DFT results

As measured, ZrAl3 (I4/mmm) has a volume of 17.26 Å³/atom (diffraction). PBE predicts that L12 ZrAl3 in Pm-3m has a volume per atom of 17.3 Å^3/atom.
rev-vdW-DF2 gives H2TeO4 in P2_12_12_1 (-0.75% equibiaxial strain in (001)) a volume per atom of 11.3 Å^3/atom.
PBE predicts that TaNbS5 in Imma has a theoretical density of 4.134 g/cc, a mean NN distance of 2.344 angstrom, a length of lattice vector a of 4.840 angstrom, a length of lattice vector b of 9.484 angstrom, a unit-cell parameter c of 15.20 angstrom and an average S-site bond length (first coordination sphere) of 2.442 angstrom.
PBE predicts that a free-standing 2D crystal of YCI has a calculated band gap of 0.00 eV.
r2SCAN gives Mg3NiSi4O12 in C2 a magnetic moment per atom of 0.10 μ_B/atom.
PET-OMat-S (machine-learned potential) predicts that MgCdZn2O4 in Pm (+3% biaxial strain in the (100) plane, other dimensions held) has a strain energy of 16.98 meV atom⁻¹ and a mean in-plane normal stress in the tension-positive convention of 6.368 GPa.
PET-OMAD-S (machine-learned potential) predicts that Li4AgAlSn2 in C2/m (remark: without LO-TO splitting) has a maximum zone-center phonon frequency (no LO-TO splitting) of 377 cm⁻¹.
PBE predicts that Cu2ZnO3 in Immm has a density of states N(E) averaged over approximately EF ± 0.2 eV of 0.616 states/eV per atom.
vdW-DF-cx predicts that WMo2N3 in P-3m1 (-0.8% biaxial strain in the (0001) plane) has a density of states N(E) averaged over approximately EF ± 0.4 eV of 0.460 states/eV per atom.
PBEsol gives Cd6S5Te in P3m1 (-0.75% biaxial strain in the (0001) plane) a calculated band gap of 0.00 eV.
PBE gives a sheet of SnIn2Te4 a density of states N(E) averaged over approximately EF ± 0.2 eV of 0.252 states/eV per atom.
PBE0@PBE gives a sheet of ZrSn3S8 a calculated band gap of 2.34 eV.